First-principles data

Formula; Symmetry; System; experiment; Method; Remark; Result
lithium beryllium antimonide LiBeSb; F-43m; -; -; HSE06 with spin-orbit coupling where it matters; -; electron effective mass 0.43 m_e
cesium indium gallium telluride Cs2InGaTe4; C2/c; -; -; r2SCAN+rVV10; -; magnetic moment 0.00 μB/atom
anti-CdI2-type Ti2O; P-3m1; -; -; optB86b-vdW; -; magnetic moment 0.00 μB/atom
lead tungsten oxide PbWO4; I4_1/amd; -; PbWO4 (I41/a): volume 14.91 Å³/atom (diffraction); r2SCAN meta-GGA; -; volume 17.3 Å³/atom
TiCuAu3; Cm; -; -; r2SCAN meta-GGA; -; "shear modulus 44 GPa; Young's modulus 121 GPa"
PdF2-type CoF2; -; temperature: 300; -; r2SCAN meta-GGA; without scattering by spins; "lattice thermal conductivity in its best direction at 300 K by the Boltzmann equation in r2SCAN 5.39 W/(m K); mean lattice thermal conductivity with one isotope of each element at 300 K by the Boltzmann equation in r2SCAN 5.39 W/(m K); lattice thermal conductivity along a at 300 K by the Boltzmann equation in r2SCAN 5.39 W/(m K); lattice thermal conductivity along b at 300 K by the Boltzmann equation in r2SCAN 5.39 W/(m K); lattice thermal conductivity along c at 300 K by the Boltzmann equation in r2SCAN 5.39 W/(m K)"
Y2TeS2; P-3m1; -; -; r2SCAN meta-GGA; -; calculated band gap 1.93 eV
NiCo2(PO4)2; C2/m; -; -; r2SCAN+U; -; bulk modulus 170 GPa
Sr4Be2Al6O3(BO3)8; R32; -; -; PBE0; -; formation energy -2.92 eV/atom
Er-Hg-Cd compound ErHg2Cd; Fm-3m; -; -; DFT-LDA; 4f moments left out; magnetic moment 0.00 μB/atom
(NO2)BiF6; Cmmm; -; -; HSE06 hybrid DFT; -; calculated least direct gap 5.15 eV
ordered In0.75Ga0.25S; P2_1/m; -; -; r2SCAN+rVV10; -; "largest acousto-optic figure of merit for longitudinal sound 271.39 10⁻¹⁵ s³/kg; largest Brillouin figure n⁷p²/ρv 4042 10⁻⁹ m² s/kg; change of the mean refractive index with pressure 78.12 10⁻³ per GPa; largest stress-optic coefficient 27.53 per TPa"
Ce2CdN2Se2; P4_2/nmc; -; -; HSE06 hybrid DFT; -; formation energy -1.37 eV/atom
Ba2CdTe4; Pc; (10-2) surface; -; r2SCAN+rVV10; -; surface energy 0.45 J/m2
ordered Ge0.25Si0.75; I-42d; -; -; r2SCAN meta-GGA; -; electronic permittivity by r2SCAN 12.33
strontium aluminum tungsten oxide Sr4Al6WO16; I-4; -; -; r2SCAN meta-GGA; -; formation energy -3.22 eV/atom
AlGe8As; R3m; -; -; r2SCAN+rVV10; -; formation energy -0.09 eV/atom
Nb6PtAl; Pm-3; (201) surface; -; r2SCAN meta-GGA; -; surface energy 2.34 J/m2
cobalt manganese nitride Co3Mn10N13; C2/m; -; -; r2SCAN meta-GGA; -; "shear modulus 125 GPa; Young's modulus 320 GPa"
vanadium oxide V3O8; Cmmm; -; -; r2SCAN meta-GGA; -; calculated band gap 0.00 eV
Al2TeS4; I4/m; temperature: 300; -; HSE06+D3; -; "lattice thermal conductivity in its best direction at 300 K by the Boltzmann equation in HSE06 9.06 W/(m K); mean lattice thermal conductivity with one isotope of each element at 300 K by the Boltzmann equation in HSE06 7.28 W/(m K); share of the heat-carrying phonons' scattering that is by four-phonon collisions at 300 K by the Boltzmann equation in HSE06 6.2 %; free path beyond which half of the heat is carried at 300 K by the Boltzmann equation in HSE06 64.0 nm; lattice thermal conductivity along a at 300 K by the Boltzmann equation in HSE06 6.19 W/(m K); lattice thermal conductivity along b at 300 K by the Boltzmann equation in HSE06 6.19 W/(m K)"
MgB2O4; I-4; -; -; r2SCAN meta-GGA; -; magnetic moment 0.00 μB/atom
magnesium zirconium oxide Mg2Zr5O12; P-1; -; -; a fit to the RPA's screening (on r2SCAN's bands); -; inverse range of the screening 1.43 Å⁻¹
Rb-Ga-Al-Sn compound Rb2GaAlSn4; P2_1; -; -; r2SCAN's bands fitted to HSE06's (with spin-orbit coupling); -; band gap of the bands used, in HSE06 with spin-orbit coupling 0.76 eV
NaSrMg; P3m1; compare: mixture; -; DFT (PBEsol); -; "volume in PBEsol 34.95 Å³ per atom; formation energy in PBEsol -0.026 eV per atom"
V2Te2O7F2; P-1; -; volume 13.18 Å³/atom (293 K, diffraction); r2SCAN+U+rVV10; -; volume 12.7 Å³/atom
niobium vanadium oxide NbVO4; I4_1md; -; -; r2SCAN+U with independent particles and r2SCAN+U's gap, at long wavelengths; -; "long-wave birefringence by independent particles 0.022; long-wave refractive index by independent particles 2.65"
HfTeO4; Pca21; -; -; r2SCAN+D4; -; formation energy -2.43 eV/atom
Li4B3C5; Pmm2; -; -; phonons alone in r2SCAN, at 300 K; -; mean free path of electrons at 300 K in r2SCAN 33.2 nm
α-AgVO3; C2/c; -; -; r2SCAN+rVV10; -; formation energy -1.86 eV/atom
magnesium vanadium oxide Mg4VO5; I4/m; -; -; Boltzmann equation in r2SCAN+U; without scattering by spins; "ratio of the lattice thermal conductivity in r2SCAN+U at 300 K in the best direction to that in the worst 1; lattice thermal conductivity in r2SCAN+U at 300 K in the worst direction 33.13 W/(m K); mean lattice thermal conductivity at 300 K by the Boltzmann equation in r2SCAN+U 33.58 W/(m K)"
nickel aluminum oxide Ni5Al6O14; C2/m; temperature: 300; -; Boltzmann equation in the hybrid HSE06; without scattering by spins; "mean lattice thermal conductivity in HSE06 at 300 K 13.7 W/(m K); lattice thermal conductivity in its worst direction at 300 K by the Boltzmann equation in HSE06 8.97 W/(m K); ratio of the best direction's lattice thermal conductivity to the worst's at 300 K by the Boltzmann equation in HSE06 2.18"